Ga2Nb2ZrHf (P4/mmm) | LDA | density of states within about 0.4 eV of the Fermi level 0.775 states/eV per atom
Ti2Se (P6_3/mmc) | WC+SOC | calculated band gap 0.00 eV
HgCu2SiS2TeSe (P1) | HSE06 | energy of formation -0.40 eV per atom
GaBiSeO6 (P312), on the lattice of BiGaTeO6 | MS2 | hole mass (harmonic mean over directions) 0.561 m_e
xenon (Fm-3m), at 2 GPa | PBEsol+D3 | mean electron mass 0.31 electron masses
elemental bismuth (I4/mmm) | HSE12s | calculated band gap 0.00 eV [measured: Bi (phase not stated): band gap 0.8 eV (monolayer, planar honeycomb bonded to SiC(0001), topologically nontrivial gap)]
Au2GaAsSe4 (I-4) | LAK | energy of formation -0.13 eV per atom
In2Ga2P3As (Pm) | r2SCAN+rVV10 | volume 23.4 Å³ per atom
Ti5Te4 (I4/m), at 0.5 GPa | r²SCAN | volume 21.5 Å³ per atom [measured: Ti5Te4 (I4/m) at ambient pressure: volume 21.65 Å³/atom (diffraction)]
ZnHg2Mg2Se5 (R3m) | r²SCAN | hole mass (harmonic mean over directions) 0.195 m_e
Ga4AlNP4 (P1), -0.8% biaxial strain in the (001) plane | r²SCAN (remark: doubtful) | mean electron mass 0.35 electron masses
CuBaSbTe3 (P2_1/m) | r²SCAN | hole mass (harmonic mean over directions) 0.879 m_e
Al3Ir7 (C2/m), +1% biaxial strain in the (010) plane | optB88-vdW | density of states within about 0.2 eV of the Fermi level 0.570 states/eV per atom
NiNbGe (Pnma), +2% biaxial strain in the (001) plane | GGA-PBEsol | calculated band gap 0.00 eV
Bi2CF2 (P-3m1) | RPA@r2SCAN | energy of formation -0.58 eV per atom
PtPd3V4 (Fmm2) | GGA-PBEsol | volume 13.7 Å³ per atom
Nb2WS4Se2 (P3m1) | mBEEF (remark: doubtful: it includes the strain energy of another functional's geometry) | energy of formation -0.86 eV per atom
HfPbS3 (R-3c) | AM05 (remark: doubtful: it includes the strain energy of another functional's geometry) | energy relative to the Pm-3m structure -159.2 meV/atom
Bi2Ta6P (P-62m) | GGA-PBEsol | volume 18.4 Å³ per atom
Co7Fe (Pmmm) | MEAM (force field) | volume 11.2 Å³ per atom
HfAu2 (I4/mmm), at 9 GPa | LDA | density of states within about 0.2 eV of the Fermi level 0.467 states/eV per atom | mean Fermi velocity 3.000 10⁵ m/s
SnSiO4 (P312), +3% biaxial strain in the (0001) plane, other dimensions held | GGA-PBEsol | mean electron mass 0.63 electron masses
MoMg3N3 (Cmcm), +0.8% biaxial strain in the (001) plane | HSE06 | calculated band gap 0.00 eV
RhTlCs2F6 (Fm-3m) | r²SCAN | onset of strong absorption (10 per μm) 3.672 eV | reflectance at 589 nm 9.322 % | refractive index at 589 nm 1.879 | extinction coefficient at 589 nm 0.000 | refractive index at 193 nm 1.996 | extinction coefficient at 193 nm 0.414